Within r2SCAN, from the Fermi surface, Pd2PbBi2 (I4/mmm, no. 139) is found to have a mean plasma frequency of 5.85 eV.
MoIn5Se2 (P-3m1, no. 164) was studied in r2SCAN+rVV10, from the Fermi surface, where its mean plasma frequency equals 5.34 eV.
AuTe2I (Pmma, no. 51) was studied in r2SCAN+rVV10, from the Fermi surface, where its mean plasma frequency equals 1.39 eV.
Within r2SCAN+rVV10, from the Fermi surface, TiAuCd3 (P4/nmm, no. 129) is found to have a mean plasma frequency of 5.49 eV.
Within r2SCAN+rVV10, from the Fermi surface, ordered Ta0.5Nb0.5SeS2 (P2_1/m, no. 11) is found to have a mean plasma frequency of 1.69 eV.
Experimentally, TaS2 (P63/mmc) has a plasma energy of 2.98 eV (roughly, in the basal plane, from the integrated optical conductivity, on a single crystal). Within r2SCAN, from the Fermi surface, TaS2 (tantalum disulfide) (R-3m, no. 166) is found to have a mean plasma frequency of 4.75 eV.
PaUCo2 (P222_1, no. 17) was studied in r2SCAN, from the Fermi surface, where its mean plasma frequency equals 2.41 eV.
RbPb4Bi3 (R-3m, no. 166) was studied in r2SCAN, from the Fermi surface, where its mean plasma frequency equals 3.44 eV.
Within PBE, from the Fermi surface, Ti4Ru3Cu2 (I4/mmm, no. 139) is found to have a mean plasma frequency of 3.26 eV.
Lu4PbC2Sb (P6_3/mmc, no. 194) was studied in r2SCAN+rVV10, from the Fermi surface, where its mean plasma frequency equals 4.49 eV.
Within r2SCAN, from the Fermi surface, NaMnCdGe2 (P2_1/m, no. 11) is found to have a mean plasma frequency of 2.78 eV.
Within r2SCAN, from the Fermi surface, Au2ZnAl (Fm-3m) is found to have a mean plasma frequency of 9.02 eV.
Y3C4Cl2 (C2/m, no. 12) was studied in r2SCAN+rVV10, from the Fermi surface, where its mean plasma frequency equals 3.59 eV.
Within r2SCAN, from the Fermi surface, YTh2Pd2 (R-3, no. 148) is found to have a mean plasma frequency of 2.16 eV.
Within PBE, from the Fermi surface, Y2CI (P63/mmc) is found to have a mean plasma frequency of 2.81 eV.
Within r2SCAN, from the Fermi surface, Ir2Pt3Al2P (P-42m, no. 111) is found to have a mean plasma frequency of 2.42 eV.